TbNiAl (P-62m): theory against experiment

### Volume
| source | value | notes |
|---|---|---|
| experiment | 18.21 Å³/atom | diffraction |
| r2SCAN | 17.99 Å³/atom | calculated |